{"formula": "LiLu3O5", "sg": "C2", "xc": "HSE06", "average volume per atom [Å3/atom]": 13.1}
{"formula": "ordered K1.5Na0.5FeO4", "sg": "P-3m1", "xc": "r2SCAN+U", "ρ [g/cc]": 2.92, "E_compound − E_competing phases [meV/atom]": 87}
{"formula": "ordered Cs0.8K0.2Br", "sg": "I-4m2", "xc": "r2SCAN+rVV10", "calculated electronic band gap [eV]": 4.57}
{"formula": "Hg3(AsO4)I", "sg": "R3", "xc": "HSE06+D3", "calculated smallest direct gap [eV]": 2.85, "ρ [g/cc]": 9.11, "E_compound − E_competing phases [meV/atom]": 52}
{"formula": "Cu2Mn3O8", "sg": "C2/m", "xc": "derived from a Pourbaix diagram (r2SCAN+rVV10, with tabulated energies of ions and oxides)", "maximum aqueous decomposition free energy per manganese atom between 0.6 and 1.5 V at pH 14 [eV]": 0.75}
{"formula": "TlSr2MnO5", "sg": "Ima2", "case": "element: Mn", "xc": "PBEsol+U+V", "average Hubbard interaction ⟨U⟩ by the linear-response (LR) method [eV]": 7.18, "mean linear-response V (metal–ligand) [eV]": 1.46, "d character of the VBM (PBEsol+U+V) [%]": 0.0}
{"formula": "Bi2OCl2F2", "sg": "P2_1/m", "xc": "r2SCAN+rVV10", "net spin moment [μB/atom]": 0.00}
{"formula": "CaAuP", "sg": "P6_3/mmc", "lab value": "volume = 20.47 Å³/atom (diffraction)", "xc": "r²SCAN", "average volume per atom [Å3/atom]": 20.8}